First-principles data

formula & space group & system & lab value & functional & remark & result \\
\hline
Pb$_{3}$Zn$_{3}$Se$_{4}$Te$_{2}$ & P3m1, #156 & - & - & PBEsol & doubtful: the gap is so narrow that the bands may be inverted & hole mass (harmonic mean over directions) 0.311 m_e \\
MoMn$_{3}$Se$_{4}$ & P$\bar{4}$3m, #215 & - & - & PBEsol & doubtful & net moment 1.1 μB/atom \\
Cu$_{9}$NTe$_{3}$ & Pm$\bar{3}$m, #221 & - & - & PBEsol & - & bulk modulus 102 GPa \\
Ba$_{3}$SrFe$_{2}$O$_{9}$ & P$\bar{3}$m1, #164 & - & - & TM & - & calculated band gap 0.9 eV \\
ThTlLiSe$_{3}$ & Cmcm, #63 & - & - & MACE-MPA-0 (machine-learned potential) & - & lowest optical phonon at the zone centre (negative if imaginary) 10.98 cm⁻¹ \\
WTi$_{2}$Mo$_{2}$C$_{5}$ & R3m, #160 & biaxial ε$_{∥}$ = -1.2%, (0001) plane & - & PET-OMat-S (machine-learned potential) & - & energy relative to the unstrained cell 4.482 meV/atom; mean in-plane stress, positive in tension -5.794 GPa \\
C4H6N2Te3 & P21/c & - & - & LDA & - & calculated smallest direct gap 1.577 eV \\
C$_{18}$H$_{10}$Cl$_{2}$O$_{2}$S$_{2}$ & P$\bar{1}$, #2 & at 2 GPa & C18H10Cl2O2S2 (P-1) at ambient pressure: optical gap = 2.08 eV (295 K, optical spectroscopy) & GW (G0W0@HSE06) & - & calculated smallest direct gap 3.052 eV \\
Mg$_{2}$ZrVN$_{4}$ & P2/m, #10 & - & - & AM05 & - & calculated band gap 0.0 eV \\
MgCd$_{4}$STe$_{4}$ & I$\bar{4}$m2, #119 & with the lattice vectors of MgHg$_{4}$STe$_{4}$ & - & PBEsol & - & shear modulus (Hill average) 14.07 GPa; Young's modulus (Hill average) 37.87 GPa; elastic constant C11 65.12 GPa; elastic constant C12 24.01 GPa; elastic constant C13 34.89 GPa \\
Zr$_{4}$Pd$_{3}$Au & Pm, #6 & - & - & PBEsol & - & density of states within about 0.2 eV of the Fermi level 0.990 states/eV per atom \\
HfNb$_{3}$N$_{2}$ & P4mm, #99 & - & - & r2SCAN & - & bulk modulus 217 GPa \\
TiPd$_{3}$Au$_{2}$ & Cmmm, #65 & - & - & r2SCAN & - & energy of formation -0.5 eV/atom \\
LiNbCoAl & F$\bar{4}$3m, #216 & under uniaxial strain of -0.8% in the [110] direction & - & r2SCAN & - & onset of strong absorption (10 per μm) 1.427 eV; reflectance at 589 nm 68.12 %; refractive index at 589 nm 6.926; extinction coefficient at 589 nm 4.907; refractive index at 193 nm 2.054; extinction coefficient at 193 nm 1.940 \\
Rh$_{5}$Cu$_{2}$ & Immm, #71 & with the lattice vectors of Co$_{5}$Cu$_{2}$ & - & BEEF-vdW & - & density of states within about 0.2 eV of the Fermi level 0.990 states/eV per atom \\
tetragonal CaTiO$_{3}$ & I4/mcm, #140 & - & - & WC & doubtful & hole mass (harmonic mean over directions) 1.857 m_e \\